Calculated properties

tetragonal CsPb2Br5 was studied in vdW-DF-cx, where its isotropic shear modulus equals 10.8 GPa, its isotropic Young's modulus equals 26.8 GPa, its isotropic Poisson's ratio equals 0.238, its elastic constant C11 equals 38.3 GPa, its elastic constant C12 equals 21.0 GPa and its elastic constant C13 equals 9.0 GPa.
Within PBE+D3, spinel zinc cobaltite is found to have an energy of formation of -1.23 eV per atom.
Within QSGW, Ba2BiInS5 [Cmc2_1] (r2SCAN+rVV10 optimized structure) is found to have a theoretical band gap of 2.98 eV. In the lab, it shows a band gap of 1.55 eV (UV-vis-NIR optical absorption).
Within PET-OMat (a learned potential that was trained on PBE), at its own relaxed structure and not DFT's, zinc-blende AlP [F-43m] is found to have an energy of formation of -0.63 eV per atom. In experiments on it, the formation enthalpy is -167 kJ/mol (zinc blende, 298 K).
xenotime-type scandium(III) phosphate was studied in r²SCAN+D4 (remark: the highest polar mode's), where its TO phonon at Γ equals 1079 cm⁻¹.
ScCo2 [Fd-3m] was studied in PET-OMATPES (a learned potential that was trained on r²SCAN), at its own relaxed structure and not DFT's, where its volume equals 13.7 Å³ per atom. When it is measured, the volume is 13.63 Å³/atom (diffraction).
smithsonite (zinc(II) carbonate) [R-3c] was studied in LAK, where its bulk modulus equals 139 GPa. Experimentally, ZnCO3 (R-3c) has a bulk modulus of 124 GPa (compression equation of state).
Within AM05, LiBaB9O15 [R-3c] is found to have a volume of 11.7 Å³ per atom. In experiments on LiBaB9O15 (R-3c), the volume is 11.43 Å³/atom (diffraction).
Within r²SCAN0, ferberite (ferrous tungstate) [P2/c] (remark: in its own antiferromagnetic order) is found to have a net moment of 0.00 μB per atom.
caesium triborate [P2_12_12_1] was studied in DFT-PBE, where its lattice constant a equals 6.056 Å, its lattice constant b equals 8.531 Å and its lattice constant c equals 10.092 Å. In experiments on it, a = 6.213, b = 8.521, c = 9.17 Å (diffraction, on the paper's own axes).
Within RPBE, eta-AuSn4 [Ccce] is found to have an energy of formation of -0.04 eV per atom. In the lab, AuSn4 (Aea2) shows a formation enthalpy of -39.5 kJ/mol (solution calorimetry).
Within DFT (r2SCAN), potassium monoferrite [Pbca] is found to have a volume of 15.4 Å³ per atom. As measured, it has a volume of 15.55 Å³/atom (diffraction).
K2Hg3Sn2S8 [Aea2] was studied in vdW-DF-cx, where its energy of formation equals -0.55 eV per atom.
CdSb-type zinc monoarsenide (r2SCAN-optimized structure) was studied in G0W0 from r²SCAN, where its theoretical least direct gap equals 1.34 eV.
Within BEEF-vdW, marcasite-type ruthenium diantimonide is found to have a longitudinal speed of sound of 4.88 km/s, a transverse speed of sound of 2.93 km/s and a Debye temperature of 339 K. When RuSb2 (Pnnm) is measured, the Debye temperature is 359 K (single crystal, calorimetric, specific heat).
hcp elemental terbium was studied in optB86b-vdW (remark: 4f moments left out), where its spin moment of Tb equals 0.00 μB. When it is measured, the ordered moment is 9.5 μB (hcp, for Tb, neutron diffraction).
CsLu7S11 [Cmce] was studied in vdW-DF2, where its energy of formation equals -2.18 eV per atom.
Within HISS, Ba2SmInSe5 [Cmc2_1] (r2SCAN+rVV10 optimized structure) (remark: 4f levels left out) is found to have a theoretical least direct gap of 2.33 eV.
Within HSEsol, mullite-type BiMn2O5 is found to have an elastic constant C33 of 312 GPa, an elastic constant C44 of 89.2 GPa and an elastic constant C66 of 76.3 GPa.
santarosaite (copper(II) metaborate) was studied in hybrid DFT (HSE06), where its net moment equals 0.10 μB per atom.
Li2GeO3 [Cmc21] was studied in BLYP, where its electronic permittivity equals 2.99.
Within HSEsol, Mg3Al2Si3O12 [Ia-3d] is found to have an energy of formation of -3.06 eV per atom. Experimentally, Mg3Al2Si3O12 (Ia-3d) has a formation enthalpy of -1484.9 kcal/mol (298 K).
Within vdW-DF3-opt2, GGG [Ia-3d] (remark: in its own antiferromagnetic order) is found to have a net moment of 0.00 μB per atom.
Within AM05, Cd12Ge17B8O58 [P-4] is found to have a lattice constant a of 14.978 Å and a lattice constant c of 4.724 Å. When it is measured, a = 14.928, c = 4.697 Å (293 K, diffraction).